Calculated properties

Formula & Symmetry & Case & lab value & Theory & Remark & ω$_{max}$(Γ) [cm^-1] \\
\hline
CuSScTe & Pmm2, No. 25 & -1% [001] uniaxial strain & - & r²SCAN & without LO-TO splitting & 376 \\
rock-salt CrN & - & - & CrN (Fm-3m): highest zone-centre phonon 403 cm⁻¹ (film, 300 K, far-infrared ellipsometry) & GGA-PBEsol & not the ground state; without LO-TO splitting & 286 \\
ordered Ga$_{0.5}$Al$_{0.5}$Sb$_{0.25}$As$_{0.75}$ & Amm2, No. 38 & - & - & GFN1-xTB (tight binding) & without LO-TO splitting & 350 \\
ordered Zn$_{1.5}$Cd$_{0.5}$Sn$_{0.5}$Si$_{0.5}$O$_4$ & R3m, No. 160 & - & - & MACE-MPA-0 (machine-learned potential) & without LO-TO splitting & 722 \\
Hf-Cr-Fe compound HfCrFe$_2$ & P4/mmm, No. 123 & -2.4% [001] uniaxial strain & - & PET-MAD-S 1.6 (machine-learned potential) & without LO-TO splitting & 293 \\
Mo-Cr compound Mo$_6$Cr$_7$ & R-3m, No. 166 & - & - & GGA-PBE & without LO-TO splitting & 386 \\
Li-Ir compound LiIr & P-6m2, No. 187 & shear strain of +6.75% between the [0001] and [11-20] directions & - & GGA-PBEsol & without LO-TO splitting & 464 \\
strontium cadmium arsenide (SrCd$_2$As$_2$) & P-3m1, No. 164 & +3% strain along the [1-100] axis, no transverse cell relaxation & - & optB88-vdW & doubtful: the differences between the cells may be largely numerical noise or rounding; without LO-TO splitting & 159 \\
LiNO3 & R-3c & - & highest zone-centre phonon 1385 cm⁻¹ (single crystal, polarized Raman spectroscopy) & GGA-PBEsol & without LO-TO splitting & 1409 \\
Al$_2$NP & R3m, No. 160 & -0.75% [0001] uniaxial strain & - & PET-OMat-S+D3(BJ) (machine-learned potential) & without LO-TO splitting & 656 \\
Mg2SbCl & P3m1 & - & - & PET-OMat-S (machine-learned potential) & without LO-TO splitting & 311 \\
AlBN2 & P3m1 & +1.2% uniaxial strain along [0001] & - & GGA-PBEsol & without LO-TO splitting & 996 \\
B32 InLi & - & - & - & GGA-PBE & without LO-TO splitting & 261 \\
yttrium scandium aluminum oxide (YScAl$_2$O$_6$) & P-3m1, No. 164 & - & - & GGA-PBE & without LO-TO splitting & 792 \\
cadmium lead oxide (CdPbO$_2$) & P4mm, No. 99 & - & - & rev-vdW-DF2 & without LO-TO splitting & 464 \\
Ca-Mg-Bi compound CaMg$_2$Bi$_2$ & P-3m1, No. 164 & +3% strain along the [0001] axis, no transverse cell relaxation & - & PET-MAD-S 1.6 (machine-learned potential) & without LO-TO splitting & 223 \\